Simulation summary

| formula | space group | case | method | remark | result | measured |
|---|---|---|---|---|---|---|
| Bi2SbAsSe3Te3 | - | sheet | HSE06 | - | theoretical direct band gap 1.345 eV | - |
| Cd3BeZnSeTe4 | C222 | - | PET-OMat-S (machine-learned potential) | without LO-TO splitting | highest phonon wavenumber at q = 0 (without LO–TO splitting) 398 cm⁻¹ | - |
| MgGe2O4 | Imma, no. 74 | - | MACE-MPA-0 (machine-learned potential) | without LO-TO splitting | highest phonon wavenumber at q = 0 (without LO–TO splitting) 627 cm⁻¹ | - |
| PdNi3GeSi | Pmma, no. 51 | at 4.5 GPa | r2SCAN | - | average DOS within approximately ±0.4 eV of the Fermi level 0.519 states/eV per atom | - |
| Fe3SeTe2 | P4mm, no. 99 | +3% uniaxial strain along [100], other dimensions held | PBE+D3(BJ) | - | ⟨dNN⟩ 2.479 Å; d_min(Te–first shell) 2.560 Å; longest Te–neighbour distance in the first coordination sphere 2.583 Å | - |
| Li2TiO3 | Immm, no. 71 | +1.12% shear strain between [001] and [100] | rigid-ion Morse (force field) | - | strain-induced change in total energy 0.137 meV/atom; τ 0.442 GPa | - |
| calcite (CaCO3) | - | at 4 GPa | PBEsol | - | lowest zone-center optical phonon frequency (negative if imaginary) 68.36 cm⁻¹; average high-frequency dielectric constant 2.851; static refractive index n(0) averaged over directions 1.688; extraordinary minus ordinary refractive index -0.200 | CaCO3 (R-3c) at ambient pressure: refractive index 1.58 (powder, average over orientations), size of the birefringence 0.172 (chalk pigment); CaCO3 (calcite, R-3c) at ambient pressure: electronic permittivity 2.182 (along c, extrapolated from visible refractive index, refractive index dispersion) |
| AgCuS | Pnma, no. 62 | - | PBEsol | - | theoretical band-gap energy 0.36 eV | AgCuS (room-temperature orthorhombic (beta), Cmc21): band gap 0.9 eV (optical diffuse reflectance) |
| ZrTi5N6 | C2/m, no. 12 | -1% biaxial strain in the (001) plane | GFN1-xTB (tight binding) | - | strain-induced change in total energy 2.301 meV/atom; average in-plane stress (σxx + σyy)/2 (tensile > 0) -4.361 GPa | - |
| RhNiCuAl3 | Cmcm | - | r2SCAN | - | average DOS within approximately ±0.4 eV of the Fermi level 0.360 states/eV per atom | - |
| BN | Fmm2, no. 42 | -3% uniaxial strain along [001] | LDA | - | lowest zone-center optical phonon frequency (negative if imaginary) 718.1 cm⁻¹ | - |
| ordered W0.5Mo0.5S1.25Se0.75 | P3m1, no. 156 | +3% biaxial strain in the (0001) plane, other dimensions held | GFN1-xTB (tight binding) | doubtful: it relaxed to a cell whose proportions differ from the given one's by over 8% | strain-induced change in total energy 19.00 meV/atom; average in-plane stress (σxx + σyy)/2 (tensile > 0) 5.350 GPa | - |
| MgBrI | P3m1, no. 156 | -0.8% uniaxial strain along [11-20] | LDA | - | strain-induced change in total energy 0.334 meV/atom; uniaxial stress (tension positive) -0.420 GPa | - |
| HfVC | P3m1, no. 156 | - | MACE-MPA-0 (machine-learned potential) | - | bulk modulus B0 150 GPa | - |
| CuZnPCl | - | 2D sheet, on the lattice of MnZnPCl | PBE | - | net spin moment 0.14 μB per atom | - |
| ordered ZnS0.5Se0.5 | P63mc, no. 186 | +3% biaxial strain in the (0001) plane | GLLB-SC | - | theoretical band-gap energy 2.37 eV | - |
| CdI2 | - | sheet | r2SCAN | - | orientationally averaged effective hole mass (harmonic average) 0.715 m0 | - |
| Al5GaN6 | P31m, no. 157 | - | PBEsol | - | εs 8.9 | - |
| Na3ScCl6 | P21/c, no. 14 | -1.6% biaxial strain in the (001) plane | AM05 | - | theoretical direct band gap 3.993 eV | - |
| half-Heusler LiMgBi | - | - | optB88-vdW | - | Poisson's ratio (Voigt–Reuss–Hill average) 0.225; longitudinal acoustic velocity (polycrystalline average) 3.494 km s⁻¹; isotropic aggregate VS 2.082 km s⁻¹; θD^el 230.6 K | - |
| TiSnSSe3 | - | 2D sheet, +2% uniaxial strain along a shortest lattice vector | PBE | doubtful | strain-induced change in total energy 2.912 meV/atom | - |
| KLaTiO4 | P4/nmm, no. 129 | - | HSE06 | - | theoretical band-gap energy 4.09 eV | band gap 4.09 eV (powder) |
| Ga2AlP3 | Cc, no. 9 | +2.25% uniaxial strain along [001] | SevenNet-0 (machine-learned potential) | - | strain-induced change in total energy 2.761 meV/atom; uniaxial stress (tension positive) 1.943 GPa | - |
| ordered SnS0.75Se1.25 | Cm, no. 8 | -3% biaxial strain in the (010) plane | HSE06@PBE | - | theoretical band-gap energy 0.92 eV | - |